Relaxed structures from a DFT study of Re on Zr's site in HfZrO4 (Cmmm)

They can include metastable forms and reference structures, such as a clean host or a free molecule. Learned potentials proposed many of the starting structures, and made any amorphous part.

A periodic cell (Hf24O96ReZr23, charge -1, atomic moments summing to 1.9 μB), relaxed in r2SCAN with forces of up to 0.16 eV/Å left:
144
Lattice="-13.71 0 0 -6.855 -6.8707 9.7154 -6.855 6.8707 9.7154" pbc="T T T"
O -11.692 0 0.029
O -8.873 -0.001 0.029
Hf -6.846 0 0.009
Hf -0.01 0 0.009
Re -10.283 0 1.62
Zr -3.427 0 1.619
O -15.806 0 3.244
Hf -13.721 0 3.229
O -11.694 0.001 3.209
O -8.871 0.001 3.209
Hf -6.844 0 3.229
O -4.759 0 3.243
Zr -10.283 0 4.716
O -10.283 -2.109 4.844
O -10.282 2.11 4.844
Zr -13.712 -3.434 4.857
Zr -6.853 -3.434 4.857
O -17.138 -2.118 4.864
O -13.727 -1.326 4.856
O -6.838 -1.326 4.856
Zr -3.428 0 4.859
O -13.728 1.326 4.856
O -6.838 1.326 4.856
O -17.137 2.118 4.864
Zr -13.712 3.434 4.857
Zr -6.853 3.434 4.857
O -11.629 0 6.444
O -8.937 0 6.444
Hf -17.138 -3.44 6.487
O -15.056 -3.441 6.481
O -12.364 -3.43 6.473
Hf -10.283 -3.43 6.468
O -8.201 -3.43 6.473
O -5.509 -3.441 6.481
O -15.791 0 6.486
Hf -13.694 0 6.471
Hf -6.872 0 6.47
O -4.774 0 6.486
Hf -17.138 3.44 6.486
O -15.056 3.441 6.481
O -12.364 3.43 6.473
Hf -10.283 3.431 6.468
O -8.201 3.431 6.473
O -5.509 3.441 6.481
Zr -10.283 0 8.038
O -13.694 -5.545 8.097
O -6.872 -5.545 8.097
O -17.138 -4.761 8.11
O -10.283 -4.753 8.089
Zr -13.708 -3.437 8.097
Zr -6.857 -3.437 8.097
O -17.138 -2.119 8.106
O -10.283 -2.113 8.089
O -13.707 -1.323 8.095
O -6.858 -1.323 8.095
Zr -17.138 0 8.098
O -13.707 1.323 8.095
O -6.859 1.323 8.095
O -17.138 2.119 8.106
O -10.283 2.113 8.089
Zr -13.708 3.437 8.097
Zr -6.857 3.437 8.097
O -17.138 4.761 8.11
O -10.283 4.753 8.089
O -13.693 5.545 8.097
O -6.871 5.545 8.097
Hf -17.138 -3.458 9.724
O -19.223 -3.44 9.718
O -15.053 -3.44 9.718
O -12.361 -3.427 9.713
Hf -10.283 -3.433 9.713
O -8.204 -3.427 9.713
O -18.487 0 9.722
O -15.788 0 9.722
Hf -13.698 0 9.714
O -11.623 0 9.704
O -8.942 0 9.704
Hf -6.867 0 9.714
O -19.223 3.44 9.718
O -15.053 3.44 9.718
O -12.361 3.427 9.713
Hf -10.283 3.433 9.713
O -8.204 3.427 9.713
Hf -17.138 3.458 9.724
O -20.616 -5.54 11.334
O -13.659 -5.54 11.334
O -17.137 -4.801 11.335
O -10.282 -4.753 11.334
Zr -20.569 -3.438 11.335
Zr -13.707 -3.438 11.334
O -17.138 -2.128 11.335
O -10.283 -2.112 11.335
O -20.574 -1.322 11.334
O -13.701 -1.322 11.334
Zr -17.137 0 11.335
Zr -10.283 0 11.334
O -20.574 1.322 11.334
O -13.702 1.322 11.334
O -17.137 2.128 11.335
O -10.282 2.112 11.334
Zr -20.569 3.438 11.335
Zr -13.707 3.438 11.334
O -17.138 4.801 11.336
O -10.283 4.753 11.335
O -20.616 5.54 11.334
O -13.659 5.54 11.334
Hf -17.138 -3.457 12.946
O -18.487 0 12.948
O -15.788 0 12.948
Hf -17.138 3.457 12.946
O -21.914 -3.426 12.956
O -19.223 -3.44 12.951
O -15.053 -3.439 12.951
O -12.361 -3.427 12.956
Hf -10.283 -3.433 12.957
O -22.652 0 12.965
Hf -20.577 0 12.955
Hf -13.698 0 12.955
O -11.623 0 12.965
O -21.914 3.427 12.956
O -19.223 3.439 12.951
O -15.053 3.439 12.951
O -12.361 3.426 12.956
Hf -10.283 3.433 12.957
O -23.993 -2.113 14.58
O -17.138 -2.118 14.564
O -20.569 -1.323 14.574
O -13.706 -1.323 14.574
Zr -23.993 0 14.629
Zr -17.137 0 14.571
O -20.569 1.323 14.574
O -13.706 1.323 14.574
O -23.992 2.113 14.58
O -17.137 2.119 14.564
O -22.647 0 16.224
Hf -20.582 0 16.199
O -18.484 0 16.183
O -15.791 0 16.183
Hf -13.694 0 16.199
O -11.629 0 16.224
Zr -17.138 0 17.811
Zr -23.993 0 17.95
O -18.47 0 19.425
O -15.806 0 19.425

A periodic cell (Hf24O96ReZr23, charge -3), relaxed in r2SCAN:
144
Lattice="-13.71 0 0 -6.855 -6.8707 9.7154 -6.855 6.8707 9.7154" pbc="T T T"
Hf -13.674 0 0.033
Hf -6.891 0 0.035
O -11.656 0.004 0.092
O -8.909 0.005 0.09
Zr -3.429 0.003 1.6
Re -10.284 0.04 1.865
O -15.853 0.005 3.243
O -11.866 -0.031 3.197
O -8.699 -0.022 3.186
O -4.713 0.005 3.244
Hf -13.796 -0.007 3.253
Hf -6.769 -0.005 3.256
Zr -10.28 0.007 4.519
Zr -13.72 -3.432 4.864
Zr -6.85 -3.432 4.864
O -17.135 -2.117 4.864
O -10.277 -2.123 4.865
O -13.8 -1.338 4.885
O -6.772 -1.337 4.884
Zr -17.135 0.007 4.886
O -13.789 1.334 4.883
O -6.778 1.334 4.884
O -17.136 2.13 4.873
O -10.281 2.103 4.916
Zr -13.715 3.427 4.862
Zr -6.852 3.428 4.861
Hf -10.282 -3.436 6.442
Hf -10.283 3.461 6.44
O -15.056 -3.456 6.493
O -5.507 -3.453 6.489
Hf -17.137 -3.436 6.502
O -12.367 -3.431 6.47
O -8.197 -3.432 6.474
O -15.796 0.012 6.502
Hf -13.677 -0.001 6.48
O -11.657 -0.006 6.452
O -8.907 -0.005 6.453
Hf -6.886 -0.001 6.481
O -4.769 0.011 6.5
O -12.369 3.442 6.476
O -8.195 3.443 6.477
Hf -17.138 3.453 6.512
O -15.057 3.454 6.49
O -5.507 3.452 6.489
Zr -10.282 0.007 7.966
O -13.703 -5.546 8.108
O -6.858 -5.546 8.107
O -10.282 -4.752 8.092
O -17.138 -4.741 8.111
Zr -13.703 -3.438 8.101
Zr -6.856 -3.438 8.102
O -17.137 -2.093 8.074
O -10.283 -2.114 8.084
O -13.711 -1.325 8.104
O -6.852 -1.325 8.104
Zr -17.138 0.019 8.102
O -13.716 1.326 8.108
O -6.848 1.326 8.108
O -17.137 2.128 8.107
O -10.282 2.119 8.081
Zr -13.707 3.436 8.103
Zr -6.856 3.436 8.104
O -17.137 4.77 8.12
O -10.282 4.759 8.102
O -13.708 5.545 8.111
O -6.855 5.545 8.11
O -19.236 -3.404 9.713
Hf -17.136 -3.401 9.746
O -15.037 -3.404 9.711
O -12.356 -3.419 9.716
Hf -10.281 -3.422 9.701
O -8.206 -3.42 9.715
O -18.491 -0.007 9.735
O -15.784 -0.007 9.735
Hf -13.692 -0.004 9.72
O -11.624 0 9.701
O -8.94 0 9.702
Hf -6.872 -0.004 9.721
O -19.231 3.435 9.72
O -15.043 3.435 9.72
O -12.358 3.412 9.714
Hf -10.281 3.423 9.699
O -8.205 3.412 9.715
Hf -17.137 3.476 9.765
O -17.134 -4.76 11.202
O -20.663 -5.534 11.331
O -13.608 -5.533 11.329
O -10.282 -4.743 11.334
Zr -20.561 -3.448 11.336
Zr -13.713 -3.448 11.335
O -10.282 -2.109 11.337
O -20.577 -1.325 11.348
O -13.697 -1.324 11.348
Zr -17.137 -0.013 11.347
Zr -10.282 0.002 11.313
O -20.578 1.322 11.342
O -13.695 1.322 11.341
O -17.137 2.115 11.35
O -10.282 2.112 11.337
Zr -20.562 3.444 11.339
Zr -13.71 3.445 11.338
O -10.283 4.749 11.329
O -17.138 4.771 11.318
O -20.673 5.529 11.327
O -13.6 5.53 11.327
O -17.137 -2.12 11.378
Hf -17.137 -3.643 12.909
Hf -17.137 3.521 12.933
O -19.226 -3.499 12.959
O -15.048 -3.498 12.958
O -21.916 -3.411 12.959
O -12.359 -3.412 12.96
Hf -10.283 -3.431 12.963
O -22.653 0.002 12.967
Hf -20.581 0.002 12.964
O -18.496 0.005 12.959
O -15.778 0.005 12.959
Hf -13.693 0.002 12.963
O -11.621 0.002 12.968
O -21.918 3.415 12.957
O -15.041 3.449 12.961
O -12.357 3.416 12.96
Hf -10.283 3.44 12.959
O -19.233 3.451 12.965
O -17.137 -2.135 14.529
O -23.992 -2.105 14.585
O -20.576 -1.325 14.58
O -13.698 -1.325 14.58
Zr -23.992 0.005 14.636
Zr -17.137 -0.024 14.569
O -20.582 1.32 14.586
O -13.693 1.32 14.586
O -23.992 2.115 14.579
O -17.137 2.106 14.561
O -22.651 0.003 16.241
Hf -20.587 -0.003 16.214
O -18.492 -0.011 16.185
O -15.782 -0.011 16.185
Hf -13.688 -0.003 16.212
O -11.623 0.003 16.24
Zr -17.137 0.005 17.814
Zr -23.993 0.024 18.002
O -18.476 0.005 19.412
O -15.798 0.005 19.414

A periodic cell (Hf24O96ReZr23, charge -2, atomic moments summing to 1 μB), relaxed in r2SCAN:
144
Lattice="-13.71 0 0 -6.855 -6.8707 9.7154 -6.855 6.8707 9.7154" pbc="T T T"
Hf -13.682 0 0.026
Hf -6.883 0 0.027
O -11.654 0.001 0.093
O -8.911 0 0.092
Zr -3.428 0.003 1.598
Re -10.283 0.016 1.815
O -15.846 0.004 3.242
Hf -13.794 -0.002 3.246
O -11.834 -0.012 3.182
O -8.731 -0.012 3.183
Hf -6.771 -0.002 3.247
O -4.719 0.005 3.242
Zr -10.281 0 4.538
Zr -13.716 -3.433 4.861
Zr -6.85 -3.433 4.861
O -17.137 -2.118 4.865
O -10.281 -2.116 4.85
O -13.779 -1.334 4.873
O -6.786 -1.334 4.873
Zr -17.137 0.005 4.885
O -13.773 1.334 4.873
O -6.792 1.333 4.873
O -17.137 2.127 4.87
O -10.281 2.107 4.875
Zr -13.714 3.432 4.86
Zr -6.852 3.432 4.861
O -11.648 -0.003 6.437
O -8.917 -0.003 6.437
O -15.058 -3.45 6.486
O -5.506 -3.45 6.486
Hf -17.137 -3.436 6.493
O -12.367 -3.43 6.473
Hf -10.282 -3.426 6.455
O -8.198 -3.429 6.473
O -15.795 0.008 6.499
Hf -13.675 0 6.476
Hf -6.889 0 6.476
O -4.77 0.008 6.498
Hf -17.137 3.449 6.498
O -12.367 3.438 6.475
Hf -10.283 3.444 6.454
O -8.197 3.438 6.475
O -15.058 3.451 6.486
O -5.507 3.45 6.485
Zr -10.282 0.005 7.972
O -13.709 -5.544 8.105
O -6.856 -5.545 8.105
O -17.137 -4.752 8.114
O -10.282 -4.75 8.088
Zr -13.71 -3.435 8.099
Zr -6.855 -3.435 8.099
O -17.138 -2.105 8.089
O -10.283 -2.111 8.083
O -13.712 -1.325 8.1
O -6.853 -1.325 8.1
Zr -17.138 0.014 8.1
O -13.714 1.327 8.102
O -6.851 1.327 8.102
O -17.138 2.127 8.106
O -10.282 2.116 8.08
Zr -13.71 3.437 8.1
Zr -6.854 3.436 8.1
O -17.137 4.771 8.115
O -10.282 4.756 8.092
O -13.71 5.545 8.106
O -6.854 5.546 8.106
O -19.228 -3.42 9.719
Hf -17.137 -3.42 9.736
O -15.046 -3.42 9.719
O -12.359 -3.419 9.711
Hf -10.282 -3.424 9.703
O -8.205 -3.419 9.711
O -18.489 -0.003 9.731
O -15.785 -0.004 9.731
Hf -13.691 -0.001 9.716
O -11.623 0.001 9.696
O -8.941 0.001 9.696
Hf -6.874 -0.001 9.716
O -19.226 3.439 9.723
O -15.049 3.439 9.722
O -12.359 3.416 9.71
Hf -10.282 3.427 9.702
O -8.205 3.417 9.71
Hf -17.137 3.47 9.745
O -20.656 -5.534 11.33
O -13.618 -5.534 11.33
O -17.138 -4.762 11.267
O -10.282 -4.744 11.332
Zr -20.57 -3.443 11.335
Zr -13.704 -3.443 11.335
O -10.282 -2.109 11.335
O -20.577 -1.322 11.343
O -13.697 -1.322 11.342
Zr -17.137 -0.003 11.341
Zr -10.282 0.002 11.309
O -20.58 1.323 11.338
O -13.695 1.323 11.338
O -17.137 2.121 11.341
O -10.282 2.113 11.334
Zr -20.571 3.443 11.336
Zr -13.703 3.443 11.336
O -17.138 4.771 11.328
O -10.283 4.75 11.329
O -20.663 5.534 11.33
O -13.612 5.534 11.329
O -17.138 -2.118 11.361
Hf -17.137 -3.55 12.931
Hf -17.137 3.486 12.942
O -19.225 -3.47 12.954
O -15.049 -3.47 12.953
O -21.916 -3.414 12.959
O -12.359 -3.414 12.959
Hf -10.282 -3.431 12.959
O -22.654 0.003 12.965
Hf -20.581 0.002 12.96
O -18.492 0.007 12.956
O -15.782 0.007 12.956
Hf -13.693 0.002 12.96
O -11.62 0.003 12.965
O -21.917 3.419 12.958
O -19.229 3.445 12.956
O -15.045 3.445 12.956
O -12.358 3.419 12.959
Hf -10.282 3.437 12.956
O -17.137 -2.125 14.544
O -23.993 -2.106 14.582
O -20.576 -1.323 14.579
O -13.698 -1.323 14.578
Zr -23.992 0.004 14.626
Zr -17.138 -0.012 14.571
O -20.58 1.322 14.583
O -13.695 1.322 14.582
O -23.992 2.114 14.58
O -17.137 2.113 14.565
O -22.654 0.004 16.243
Hf -20.585 -0.001 16.209
O -18.492 -0.005 16.183
O -15.783 -0.005 16.184
Hf -13.69 -0.001 16.209
O -11.621 0.004 16.242
Zr -17.137 0.005 17.809
Zr -23.993 0.016 17.976
O -18.475 0.004 19.412
O -15.8 0.004 19.413

A periodic cell (Hf24O96ReZr23, atomic moments summing to 2.9 μB), relaxed in r2SCAN with forces of up to 0.19 eV/Å left:
144
Lattice="-13.71 0 0 -6.855 -6.8707 9.7154 -6.855 6.8707 9.7154" pbc="T T T"
Hf -13.707 0 0.013
Hf -6.859 0 0.013
O -4.774 0 0
O -2.081 0 0
O -11.618 0 0.058
O -8.947 0 0.058
Re -10.283 0 1.62
Zr -3.427 0 1.619
O -15.791 0 3.238
Hf -13.706 0 3.225
O -11.619 0 3.18
O -8.947 0 3.181
Hf -6.858 0 3.225
O -4.774 0 3.238
Zr -10.283 0 4.818
Zr -13.71 -3.436 4.857
Zr -6.855 -3.436 4.857
O -10.283 -2.108 4.856
O -3.428 -2.113 4.859
O -13.697 -1.321 4.851
O -6.868 -1.321 4.851
Zr -3.427 0 4.852
O -13.697 1.321 4.851
O -6.868 1.321 4.851
O -10.283 2.108 4.856
O -3.428 2.113 4.859
Zr -13.71 3.436 4.857
Zr -6.855 3.436 4.857
Hf -17.137 -3.431 6.478
O -15.056 -3.433 6.477
O -12.364 -3.438 6.476
Hf -10.283 -3.439 6.475
O -8.201 -3.437 6.476
O -5.509 -3.433 6.477
O -15.791 0 6.477
Hf -13.707 0 6.472
O -11.623 0 6.45
O -8.942 0 6.45
Hf -6.857 0 6.472
O -4.774 0 6.476
Hf -17.137 3.431 6.479
O -15.056 3.433 6.477
O -12.364 3.438 6.476
Hf -10.283 3.44 6.475
O -8.201 3.438 6.476
O -5.509 3.433 6.477
O -13.723 -5.55 8.102
O -6.842 -5.55 8.103
O -17.137 -4.762 8.098
O -10.283 -4.757 8.095
Zr -13.71 -3.435 8.097
Zr -6.855 -3.435 8.097
O -17.138 -2.119 8.105
O -10.283 -2.112 8.09
O -13.707 -1.322 8.093
O -6.858 -1.322 8.093
Zr -17.138 0 8.098
Zr -10.283 0 8.08
O -13.707 1.322 8.093
O -6.858 1.322 8.093
O -17.138 2.119 8.106
O -10.282 2.112 8.09
Zr -13.71 3.435 8.096
Zr -6.855 3.435 8.097
O -17.137 4.763 8.098
O -10.283 4.758 8.095
O -13.723 5.55 8.102
O -6.842 5.55 8.103
Hf -17.137 -3.454 9.72
O -19.219 -3.438 9.716
O -15.056 -3.437 9.715
O -12.364 -3.431 9.713
Hf -10.283 -3.434 9.714
O -8.201 -3.431 9.713
O -18.484 0 9.718
O -15.791 0 9.718
Hf -13.707 0 9.714
O -11.625 0 9.708
O -8.94 0 9.708
Hf -6.858 0 9.714
O -19.219 3.438 9.716
O -15.056 3.438 9.716
O -12.364 3.431 9.713
Hf -10.283 3.435 9.714
O -8.201 3.431 9.713
Hf -17.137 3.455 9.72
O -20.581 -5.543 11.334
O -13.694 -5.543 11.334
O -17.137 -4.809 11.335
O -10.283 -4.755 11.334
Zr -20.567 -3.436 11.334
Zr -13.708 -3.436 11.334
O -17.137 -2.132 11.335
O -10.283 -2.111 11.335
O -20.568 -1.322 11.334
O -13.707 -1.322 11.334
Zr -17.137 0 11.335
Zr -10.283 0 11.334
O -20.568 1.322 11.334
O -13.707 1.322 11.334
O -17.137 2.132 11.335
O -10.282 2.111 11.334
Zr -20.567 3.436 11.335
Zr -13.708 3.436 11.334
O -17.137 4.809 11.335
O -10.283 4.755 11.334
O -20.581 5.543 11.334
O -13.694 5.543 11.335
Hf -17.137 -3.455 12.95
Hf -17.138 3.455 12.95
O -21.911 -3.431 12.956
O -19.219 -3.438 12.953
O -15.056 -3.437 12.953
O -12.364 -3.431 12.956
Hf -10.283 -3.434 12.955
O -22.65 0 12.961
Hf -20.568 0 12.955
O -18.484 0 12.951
O -15.791 0 12.951
Hf -13.707 0 12.955
O -11.625 0 12.961
O -21.911 3.431 12.956
O -19.219 3.437 12.953
O -15.056 3.438 12.953
O -12.364 3.431 12.956
Hf -10.282 3.435 12.955
O -23.993 -2.112 14.578
O -17.137 -2.118 14.563
O -20.568 -1.322 14.576
O -13.707 -1.322 14.576
Zr -23.992 0 14.589
Zr -17.137 0 14.571
O -20.568 1.322 14.576
O -13.707 1.322 14.576
O -23.992 2.112 14.578
O -17.137 2.118 14.563
O -22.652 0 16.218
Hf -20.568 0 16.197
O -18.484 0 16.192
O -15.791 0 16.193
Hf -13.707 0 16.197
O -11.623 0 16.218
Zr -17.138 0 17.817
Zr -23.992 0 17.851

A periodic cell (Hf24O96ReZr23, charge +2, atomic moments summing to 1 μB), relaxed in r2SCAN with forces of up to 0.11 eV/Å left:
144
Lattice="-13.71 0 0 -6.855 -6.8707 9.7154 -6.855 6.8707 9.7154" pbc="T T T"
Hf -6.826 0 0.013
O -4.775 -0.001 -0.001
Hf -0.028 0 0.013
O -11.576 0.001 0.136
O -8.989 0.001 0.136
Re -10.282 -0.002 1.621
Zr -3.427 -0.001 1.619
O -11.575 0.001 3.103
O -8.99 0.001 3.103
O -15.79 -0.001 3.241
Hf -13.74 0 3.227
Hf -6.825 0 3.227
O -4.775 -0.001 3.241
O -10.282 -2.099 4.847
O -13.676 -1.316 4.844
O -6.888 -1.316 4.844
O -13.677 1.315 4.845
O -6.888 1.315 4.845
O -10.282 2.095 4.848
Zr -13.706 -3.436 4.859
Zr -6.859 -3.436 4.859
O -17.138 -2.115 4.862
Zr -17.138 -0.001 4.869
Zr -10.283 -0.002 4.882
O -17.137 2.113 4.862
Zr -13.706 3.435 4.859
Zr -6.859 3.435 4.859
Hf -17.137 -3.449 6.452
O -15.058 -3.43 6.473
O -12.361 -3.442 6.483
Hf -10.283 -3.423 6.506
O -8.203 -3.442 6.483
O -5.507 -3.43 6.473
O -15.792 -0.002 6.481
Hf -13.712 -0.001 6.475
O -11.619 -0.001 6.454
O -8.946 -0.002 6.454
Hf -6.854 -0.001 6.475
O -4.772 -0.001 6.481
Hf -17.137 3.448 6.451
O -15.058 3.429 6.473
O -12.362 3.44 6.483
Hf -10.282 3.421 6.504
O -8.203 3.441 6.483
O -5.507 3.429 6.473
O -13.743 -5.556 8.111
O -6.822 -5.556 8.111
O -17.138 -4.775 8.108
O -10.282 -4.758 8.094
Zr -13.713 -3.436 8.097
Zr -6.851 -3.436 8.097
O -17.137 -2.126 8.106
O -10.283 -2.11 8.101
O -13.711 -1.323 8.095
O -6.854 -1.323 8.095
Zr -17.137 -0.003 8.102
Zr -10.282 -0.001 8.107
O -13.711 1.322 8.095
O -6.854 1.322 8.095
O -17.137 2.123 8.105
O -10.282 2.108 8.1
Zr -13.713 3.434 8.097
Zr -6.852 3.435 8.097
O -17.138 4.773 8.109
O -10.282 4.755 8.094
O -13.743 5.554 8.112
O -6.821 5.554 8.112
O -19.206 -3.461 9.728
O -15.069 -3.461 9.728
Hf -17.137 -3.409 9.67
O -12.365 -3.437 9.711
Hf -10.282 -3.438 9.726
O -8.199 -3.437 9.711
O -18.477 0 9.72
O -15.798 -0.001 9.72
Hf -13.707 -0.001 9.717
O -11.626 -0.001 9.712
O -8.939 -0.001 9.712
Hf -6.857 -0.001 9.717
Hf -17.137 3.402 9.666
O -12.365 3.435 9.711
Hf -10.282 3.436 9.725
O -8.199 3.436 9.711
O -19.205 3.459 9.729
O -15.07 3.46 9.728
O -8.935 6.869 9.715
O -20.579 -5.549 11.336
O -13.696 -5.549 11.336
O -17.137 -4.965 11.334
O -10.282 -4.764 11.336
Zr -20.574 -3.433 11.335
Zr -13.701 -3.432 11.335
O -17.137 -2.165 11.336
O -10.282 -2.113 11.336
O -20.563 -1.324 11.336
O -13.712 -1.324 11.336
Zr -17.137 -0.003 11.336
Zr -10.282 -0.001 11.338
O -20.563 1.322 11.336
O -13.712 1.322 11.336
O -10.282 2.112 11.336
O -17.137 2.163 11.335
Zr -20.574 3.432 11.336
Zr -13.701 3.431 11.336
O -10.283 4.762 11.336
O -17.138 4.968 11.334
O -20.577 5.548 11.336
O -13.697 5.548 11.336
O -19.205 -3.462 12.943
O -15.069 -3.461 12.943
Hf -10.282 -3.438 12.946
Hf -10.283 3.436 12.947
O -19.205 3.459 12.943
O -15.07 3.459 12.943
O -21.909 -3.436 12.96
Hf -17.137 -3.409 13.003
O -12.365 -3.437 12.96
O -22.648 -0.001 12.96
Hf -20.567 -0.001 12.954
O -18.477 0 12.951
O -15.798 -0.001 12.951
Hf -13.708 -0.001 12.954
O -11.627 -0.001 12.96
O -21.909 3.436 12.96
Hf -17.137 3.4 13.006
O -12.365 3.436 12.96
O -17.138 -2.126 14.565
O -10.283 -2.11 14.571
O -20.563 -1.323 14.576
O -13.711 -1.323 14.576
Zr -17.137 -0.004 14.57
Zr -10.282 0 14.565
O -20.563 1.322 14.577
O -13.711 1.322 14.577
O -17.137 2.122 14.567
O -10.282 2.108 14.572
O -22.656 -0.001 16.218
Hf -20.564 -0.001 16.196
O -18.482 -0.001 16.191
O -15.792 -0.002 16.191
Hf -13.711 -0.001 16.196
O -11.619 -0.001 16.217
Zr -23.992 -0.001 17.792
Zr -17.137 -0.001 17.803

A periodic cell (Hf12O48ReZr11, charge -2, atomic moments summing to 1 μB), relaxed in r2SCAN with forces of up to 0.20 eV/Å left:
72
Lattice="6.855 -6.8707 0 -6.855 -6.8707 0 0 0 -9.7154" pbc="T T T"
Hf -3.422 -10.278 -9.706
Hf -6.852 -6.872 -9.713
O -4.864 -6.872 -9.705
O -1.998 -6.872 -9.684
Hf -0.005 -6.872 -9.71
Hf -3.421 -3.466 -9.706
O -0.065 -12.407 -8.1
Zr 0.002 -10.307 -8.099
O -3.427 -9.003 -8.103
O 3.428 -8.992 -8.1
O 0.068 -8.208 -8.1
Re -3.426 -6.872 -8.076
Zr 3.429 -6.872 -8.102
O 0.068 -5.537 -8.1
O 3.428 -4.752 -8.1
O -3.427 -4.741 -8.103
Zr 0.002 -3.436 -8.1
O -0.065 -1.337 -8.1
Hf -3.43 -10.274 -6.495
O -1.341 -10.299 -6.477
O 1.342 -10.315 -6.475
O -4.876 -6.872 -6.513
O -1.964 -6.872 -6.489
Hf 0.014 -6.872 -6.482
O 2.111 -6.872 -6.475
O 4.754 -6.872 -6.479
Hf 6.849 -6.872 -6.486
Hf -3.43 -3.471 -6.495
O -1.341 -3.445 -6.477
O 1.342 -3.429 -6.475
Zr -3.416 -6.872 -5.023
O -0.023 -12.411 -4.854
Zr -0.003 -10.307 -4.862
O -3.428 -8.987 -4.872
O 3.438 -8.996 -4.854
O 0.03 -8.205 -4.851
O 0.031 -5.539 -4.851
O -3.429 -4.757 -4.872
O 3.438 -4.749 -4.854
Zr -0.003 -3.437 -4.862
O -0.023 -1.333 -4.854
Zr 3.43 -6.872 -4.848
Hf -3.426 -10.293 -3.244
O -1.345 -10.288 -3.24
O 1.348 -10.327 -3.243
Hf -6.786 -6.872 -3.244
O -4.766 -6.872 -3.238
O -2.087 -6.872 -3.247
Hf -0.067 -6.872 -3.239
O 2.077 -6.872 -3.245
O 4.78 -6.872 -3.237
Hf -3.426 -3.451 -3.243
O -1.345 -3.456 -3.24
O 1.348 -3.417 -3.243
O -0.021 -12.411 -1.63
Zr 0.006 -10.308 -1.622
O -3.422 -8.987 -1.613
O 3.422 -8.996 -1.632
O 0.019 -8.203 -1.627
Zr 3.428 -6.872 -1.635
O 0.019 -5.541 -1.627
O -3.423 -4.757 -1.613
O 3.422 -4.749 -1.632
Zr 0.007 -3.436 -1.622
O -0.021 -1.333 -1.63
Zr -3.437 -6.872 -1.487
O -1.338 -10.301 -0.009
O 1.344 -10.314 -0.008
O 2.098 -6.872 -0.007
O 4.753 -6.872 -0.011
O -1.338 -3.443 -0.009
O 1.344 -3.43 -0.008

A periodic cell (Hf12O48ReZr11, charge +3), relaxed in HSE06 with forces of up to 0.16 eV/Å left:
72
Lattice="6.855 -6.8707 0 -6.855 -6.8707 0 0 0 -9.7154" pbc="T T T"
O -1.345 -10.294 -9.713
O 1.348 -10.32 -9.714
Hf 0.072 -6.87 -9.705
Hf 6.783 -6.87 -9.707
O -1.344 -3.449 -9.714
O 1.349 -3.423 -9.714
O -4.683 -6.87 -9.476
O -2.17 -6.87 -9.478
O -0.021 -12.418 -8.1
Zr 0.002 -10.306 -8.1
O 3.428 -9.013 -8.1
O -3.426 -8.764 -8.101
O 0.024 -8.195 -8.1
Re -3.427 -6.875 -8.099
Zr 3.426 -6.875 -8.1
O 0.025 -5.547 -8.1
O -3.425 -4.973 -8.101
O 3.429 -4.732 -8.1
Zr 0.001 -3.435 -8.1
O -0.02 -1.324 -8.1
O -4.682 -6.87 -6.726
O -2.17 -6.87 -6.724
O -1.345 -10.294 -6.486
O 1.347 -10.32 -6.485
Hf 0.074 -6.87 -6.493
O 2.108 -6.871 -6.477
O 4.749 -6.872 -6.479
Hf 6.782 -6.87 -6.493
O -1.344 -3.448 -6.485
O 1.348 -3.423 -6.486
Hf 3.429 -10.278 -6.449
Hf 3.429 -3.477 -6.444
O 0.053 -12.426 -4.876
Zr 0.002 -10.306 -4.863
O 3.428 -8.995 -4.861
O -3.425 -8.938 -4.891
O -0.052 -8.187 -4.877
O -0.051 -5.556 -4.876
O -3.425 -4.808 -4.89
O 3.429 -4.752 -4.859
Zr 0.001 -3.436 -4.864
O 0.054 -1.316 -4.877
Zr -3.421 -6.873 -4.83
Zr 3.43 -6.877 -4.842
Hf -3.426 -10.278 -3.24
O -1.338 -10.316 -3.242
O 1.341 -10.296 -3.242
O -4.714 -6.873 -3.243
O -2.136 -6.873 -3.24
Hf 0.009 -6.871 -3.241
O 2.091 -6.874 -3.242
O 4.768 -6.874 -3.242
Hf 6.853 -6.871 -3.241
Hf -3.426 -3.466 -3.241
O -1.338 -3.425 -3.242
O 1.341 -3.446 -3.242
Zr -3.425 -6.873 -1.65
O 0.053 -12.426 -1.608
Zr 0.002 -10.306 -1.62
O 3.43 -8.995 -1.623
O -3.427 -8.938 -1.593
O -0.051 -8.187 -1.607
Zr 3.43 -6.877 -1.641
O -0.05 -5.555 -1.608
O -3.427 -4.808 -1.595
O 3.43 -4.752 -1.625
Zr 0.001 -3.435 -1.62
O 0.055 -1.316 -1.607
Hf 3.429 -10.279 -0.034
O 2.107 -6.871 -0.007
O 4.75 -6.872 -0.005
Hf 3.429 -3.476 -0.039
